Compound  Space group  System  Theory  Remark  Result  measured
ordered Cs1.5Rb0.5IrClBr5  #25  at 8 GPa  SevenNet-l3i5 (machine-learned potential)  -  volume 25.8 Å³/atom  -
ramsdellite-type TiO2  -  -  HSE06  -  lattice constant a 9.429 Å; lattice constant b 2.954 Å; lattice constant c 4.893 Å; density 3.893 g/cm³; mean distance to the nearest neighbour 1.884 Å; shortest distance from Ti to its first shell of neighbours 1.878 Å  a = 9.459, b = 2.958, c = 4.902 Å (diffraction, on the paper's own axes), density 3.87 g/cm³ (TiO2-R (ramsdellite))
TaPt4Ni4  #139  -  r2SCAN  doubtful: it includes the strain energy of another functional's geometry  formation energy -0.28 eV/atom  -
Pd5Ag2Se  #107  -  PBEsol  -  elastic constant C33 243.1 GPa; elastic constant C44 35.90 GPa; Poisson's ratio (Hill average) 0.408  -
NaTiS2  #164  at 15 GPa  PBEsol+DMFT  -  largest lasting moment of a d shell in the paramagnet 0.248 μB; largest instantaneous moment of a d shell 1.540 μB; mass enhancement of the quasiparticles 1.277  -
CrPt  #123  -2% uniaxial strain along [001]  PBEsol  -  mean transverse strain 0.596 %  -
Pd4Cd3Al  #139  -  N12  doubtful: it relaxed to a cell whose proportions differ from the given one's by over 8%  density of states within about 0.2 eV of the Fermi level 0.393 states/eV per atom  -
Mg2CuF8  #12  -  r2SCAN  -  volume 10.8 Å³/atom  -
Ni4Cu5  #139  -  HSE06  -  net magnetic moment 0.34 μB/atom  -
V6WRu  #123  -  r2SCAN  -  density of states within about 0.2 eV of the Fermi level 0.981 states/eV per atom  -
Li2ZnTi3O8  P213  +1.6% biaxial strain in the (001) plane  PBEsol  -  lowest optical phonon at the zone centre (negative if imaginary) 87.25 cm⁻¹; mean electronic relative permittivity 4.978; long-wavelength refractive index (mean over directions) 2.231  -
Co3PtNi2  #141  -  PBEsol  -  density of states within about 0.4 eV of the Fermi level 1.185 states/eV per atom; spin polarisation near the Fermi level -61.05 %; largest spin moment on one atom 1.715 μB  -
ThCr2Si2-type BaRh2As2  -  -1% uniaxial strain along [001]  WC  -  volume 20.9 Å³/atom  -
CdSnO3  #155  -  PBEsol  -  volume 13.0 Å³/atom  -
Nb2AlN  #194  +2.4% biaxial strain in the (10-10) plane, other dimensions held  BEEF-vdW  -  density of states within about 0.2 eV of the Fermi level 0.308 states/eV per atom  -
Ge2H6O2S  #63  -2.25% uniaxial strain along [010]  evGW0@r2SCAN  -  computed smallest direct gap 5.690 eV  -